HSE06 hybrid DFT run on AgLiSiS3 (space group No. 9) finished: net magnetization = 0.0 Bohr magnetons per atom
r2SCAN+rVV10 run on Ni4Ir2Pt4Cu18Ga4C (space group P2/m), no spin finished: enthalpy of formation = -0.1 eV/atom
r2SCAN meta-GGA run on tetragonal SiS2(110) surface finished: ionization potential = 7.0 eV
r2SCAN+rVV10 run on V2Ga3AgO10 (space group No. 166) finished: atomic volume = 12 Å3/atom
r2SCAN meta-GGA run on CsGaTeS (space group C2/m) finished: atomic volume = 37 Å3/atom
r2SCAN meta-GGA run on hexagonal WC, Cu as a dilute alloying solute finished: solution energy of Cu = 4.23 eV, enthalpy of dissolution per Cu atom at saturation = 4.23 eV, change in supercell volume due to one Cu atom = -0.9 Å3, heat of solution at saturation minus that from the element = 0.00 eV
r2SCAN meta-GGA run on CuGdO3 (space group No. 167) finished: net magnetization = 0.0 Bohr magnetons per atom
r2SCAN meta-GGA run on Sn6PtRu2 (space group No. 164) finished: shear modulus of elasticity = 30 GPa, Young's modulus E = 82 GPa
r2SCAN meta-GGA run on cubic V3Si finished: enthalpy of formation = -0.5 eV/atom [lab value: formation enthalpy = -163.3 kJ/mol, or -0.4231 eV/atom (powder, 298.15 K, fluorine bomb combustion calorimetry)]
DD-r2SCANH with spin-orbit coupling run on TiTl4O4 (space group No. 82) finished: difference between the lowest direct and fundamental band gaps (E_dir − Eg) in DD-r2SCANH = 0.06 eV
r2SCAN+rVV10 run on PrOs2 (space group Ama2) finished: atomic volume = 19 Å3/atom [lab value: PrOs2 (Fd-3m): volume = 18.75 Å³/atom (diffraction)]
DFT (PBEsol) run on Hf13Eu4N21 (space group No. 12) finished: density ρ = 11.25 g/cm^3, E_compound − E_competing phases = 19 meV per atom, DOS at the Fermi level = 0.68 per eV per atom
r2SCAN meta-GGA run on ScAgS2(01-12) surface (space group No. 156) finished: specific surface energy = 0.5 J m-2
r2SCAN meta-GGA run on Al3Cu26PtSc6 (space group No. 115) finished: net magnetization = 0.0 Bohr magnetons per atom
r2SCAN+rVV10 run on Mg3Si2B14 (space group No. 6) finished: atomic volume = 10 Å3/atom
r2SCAN meta-GGA run on BeNi2V (space group No. 123) finished: enthalpy of formation = -0.3 eV/atom